How well do first-principles methods describe kröhnkite-type Na2Mn(SO4)2·2H2O?

Volume
- lab: 10.52 Å³/atom (diffraction)
- calculated, r²SCAN+U: 10.37 Å³/atom

Formation energy
- lab: -732.7 kcal/mol for Na2Mn(SO4)2(H2O)2, or -1.672 eV/atom (formation enthalpy, 298 K)
- calculated, r²SCAN+U: -1.7 eV/atom

Density
- lab: 2.752 g/cm³ (X-ray density)
- lab: 2.741 g/cm³ (directly measured density)
- lab: 2.824 g/cm³ (pycnometry)
- calculated, r²SCAN+U: 2.77 g/cm³